r2SCAN+SOC run on gamma-CuTi-type AgTi, tungsten incorporated on the silver sublattice (WAg), 1 in every 16 substituted finished: ΔE_sub = 2.4 eV
r²SCAN run on LaLi3Nb4O12 (space group Im-3), bismuth incorporated on the niobium sublattice (BiNb), 1 in every 8 substituted finished: a-axis length = 7.763 angstrom, average bond length at the dopant site (6 nearest neighbors) = 2.270 angstrom, ΔV_atom/V_atom = 3.345 %
SCAN run on chalcopyrite cadmium tin diarsenide, bismuth incorporated on the cadmium sublattice (BiCd), 1 in every 8 substituted (remark: doubtful: it includes the strain energy of another functional's geometry) finished: ΔE_sub = 1.8 eV
PBEsol run on InB4Sb5 (space group Cm), neutral Sb vacancy (next to 2 B), 30-atom cell finished: largest displacement magnitude among host-lattice atoms = 0.707 angstrom
r²SCAN run on CoMn2O6 (space group P-31m), nanosheet, 1 monolayer finished: net spin moment = 0.8 μB per atom
PBEsol run on YMnAl3 (space group Pm-3m) finished: density of electronic states g(E) within roughly 0.4 eV on either side of the Fermi level = 0.390 states/eV per atom, Hill shear modulus = 46.34 GPa, modulus of elasticity (Hill average) = 119.4 GPa, single-crystal elastic constant C11 = 252.5 GPa, single-crystal elastic constant C12 = 14.82 GPa, single-crystal elastic constant C44 = 21.64 GPa
LDA run on Ti5Si (space group Cmmm), (100) surface, 9.8 Å film (remark: doubtful: it includes the strain energy of another functional's geometry) finished: surface energy γ = 2.0 J/m^2
r2SCAN+rVV10 run on CaGe2P2 (space group R-3m), sheet, 2 layers (remark: doubtful) finished: workfunction = 3.9 eV
r²SCAN run on AuBi2Cu5Sn4 (space group P3m1), neutral vacancy on the tin sublattice (VSn) (site 2 of 4), 36-atom cell, μi = μi(pure element) finished: formation energy E_f = 1.0 eV
BEEF-vdW run on CdHg4S2Se3 (space group Imm2), neutral cadmium-on-mercury antisite defect (CdHg) (site 2 of 4), 30-atom cell, μi = μi(pure element) (remark: doubtful: it includes the strain energy of another functional's geometry) finished: formation energy E_f = -1.3 eV
PBEsol run on Ag2F5H2 (space group Immm), (100) face, slab thickness = 7.1 Å finished: IP = 7.2 eV
r2SCAN+D3(BJ)-ATM run on InS2Te (space group R-3m) finished: density of electronic states g(E) within roughly 0.2 eV on either side of the Fermi level = 0.332 states/eV per atom, ⟨vF⟩ = 5.537 10⁵ m/s
PBEsol run on Cu4RhZn5 (space group P4/mmm), (101) face, slab thickness = 5.8 Å finished: density of electronic states g(E) within roughly 0.2 eV on either side of the Fermi level = 0.413 states/eV per atom
r²SCAN run on GeH6Zn (space group R-3), lithium incorporated on the zinc sublattice (LiZn), 1 in every 4 substituted finished: density of electronic states g(E) within roughly 0.4 eV on either side of the Fermi level = 0.109 states/eV per atom
r2SCAN+rVV10 run on tin(II) selenide (SnSe) (space group I4/m), (110) face, slab thickness = 12.1 Å finished: calculated Eg^dir = 1.507 eV [experiment: bulk SnSe (orthorhombic layered, Pnma): smallest direct gap 1.06 eV (single crystal, 300 K, spectroscopic ellipsometry)]
MACE-MPA-0 (machine-learned potential) run on Mg6O7Zn (space group I4/mmm) finished: Hill shear modulus = 104.2 GPa, modulus of elasticity (Hill average) = 254.3 GPa, single-crystal elastic constant C11 = 305.6 GPa, single-crystal elastic constant C12 = 51.98 GPa, single-crystal elastic constant C13 = 98.78 GPa, single-crystal elastic constant C33 = 254.2 GPa
rVV10 run on Mo2ReS5Te (space group Cm) finished: bulk modulus B0 = 47 GPa
r²SCAN run on MoPd2 (space group Cmcm), (110) face, slab thickness = 8.3 Å finished: density of electronic states g(E) within roughly 0.2 eV on either side of the Fermi level = 0.964 states/eV per atom
r²SCAN run on Hf2AlN MAX phase (space group P63/mmc) finished: density of electronic states g(E) within roughly 0.2 eV on either side of the Fermi level = 0.333 states/eV per atom
HSE03 run on Be2SeTe (space group I-42d), (110) face, slab thickness = 7.6 Å finished: electron affinity (EA) = 3.3 eV
r²SCAN run on AuIn2Ni2 (space group P3m1), neutral vacancy on the nickel sublattice (VNi) (next to 4 Au, 4 In and 3 Ni), 30 atoms per supercell finished: mean outward relaxation of the nearest neighbours around the defect = -0.032 angstrom, largest displacement magnitude among host-lattice atoms = 0.141 angstrom
LDA run on IrNi4Zn5 (space group P4/mmm), (110) surface, 8.3 Å film (remark: doubtful: it includes the strain energy of another functional's geometry) finished: surface energy γ = 2.4 J/m^2
HSE06 run on As3In7P2Sb2 (space group Cm), aluminum incorporated on the indium sublattice (AlIn) (site 1 of 7), 1 in every 21 substituted finished: calculated energy separation between the highest filled and lowest empty states = 0.140 eV
HSE06 run on palmierite-type barium orthovanadate, zirconium incorporated on the barium sublattice (Zr_Ba) (6-fold site), 16.7% Zr-doped (remark: doubtful: the cells may differ in a second way, such as a distortion that only some of them made, so their differences needn't come from the stated change) finished: average bond length at the dopant site (6 nearest neighbors) = 2.135 angstrom, ΔV_atom/V_atom = 0.062 %